Simulation summary

DFT (PBEsol) run on Al1 V7 (R3̄m), silicon at the aluminum position, 1 out of 4 finished: substitution energy = -0.9 eV
HLE17 run on SrAlSiH (P3m1), (11-20) surface, 8.4 Å film finished: ionization potential = 4.8 eV
vdW-DF-C09 run on Al1 N1 Zr6 (R3̄) finished: density of states within about 0.2 eV of the Fermi level = 0.958 states/eV per atom
r2SCAN meta-GGA run on Bi3 Cs1 Mg4 (P4/mmm), indium at the magnesium position, 1 out of 16 (remark: doubtful: the k-mesh, or the interpolation on it, may be too coarse) finished: mean distance from the doped site to its 9 nearest neighbours = 3.350 Å
HISS+SOC run on B2 Ba2 Mg1 S6 (C2/m), (1 0 0) slab, film thickness 5.0 Å finished: computed band gap = 3.6 eV
r2SCAN meta-GGA run on BaCu2O2 (I41/amd), Ti substituting for Ba, 25% Ti finished: mean distance from the doped site to its 6 nearest neighbours = 2.022 Å, change in volume per atom = -8.689 %
r2SCAN meta-GGA run on Nb3Ni2 (I4/mmm) finished: volume = 15 Å³ per atom
HSE06 hybrid DFT run on cubic BaSnO3 (Pm-3m) finished: computed band gap = 2.5 eV [expt.: band gap 2.95 eV (cubic perovskite, single crystal, optical transmission)]